According to HSE06, the point defect Mn_V (site 2 of 7) in CoV15 [Cmmm] (dopant: Mn, 3.33%) (remark: doubtful: it relaxed to a cell whose proportions differ from the given one's by over 8%) has a DOS within ~0.4 eV of EF of 0.903 states/eV per atom.
At the r2SCAN level, the point defect O_i^0 in Au2Pd5Sb [C2/m] (cell size N_atoms = 32) shows a DOS within ~0.4 eV of EF of 0.412 states/eV per atom.
At the HSE12 level, the (010) PdY2Ge surface [Amm2] (thickness t = 3.9 Å) shows a computed direct gap Eg,dir of 0.599 eV.
According to PBEsol, the (001) surface of MgZr3 [Pmmn] (11.0 Å film) has a DOS within ~0.2 eV of EF of 1.003 states/eV per atom.
At the PBEsol level, the point defect H_i^0 in GaInN2 [Pc] (cell size N_atoms = 32) shows a computed width of the largest electronic gap close to EF of 0.521 eV and a computed ε(lowest unoccupied) − ε(highest occupied) of 0.000 eV. Experiment gives In0.5Ga0.5N (alloy, wurtzite, P63mc) a band gap of 1.75 eV (film, 295 K, optical absorption).
According to mBEEF, a neutral V vacancy in HfV2WO10 [P4] (28-atom cell) has a total magnetic moment per cell of 1 Bohr magnetons and a maximum local spin moment of 0.200 Bohr magnetons.
According to PBEsol, the point defect Ni_Co (site 3 of 3) in PdCo3Fe2 [P3m1] (dopant: Ni, 8.33%) (remark: doubtful) has a DOS within ~0.4 eV of EF of 1.228 states/eV per atom and a spin polarisation near the Fermi level of -39.25 %.
According to HSE06, the point defect Cd_Ga (site 3 of 4) in Ga8Ni4Ca [C2/m] (sublattice concentration 1/16) has an energy of substitution of 0.77 eV.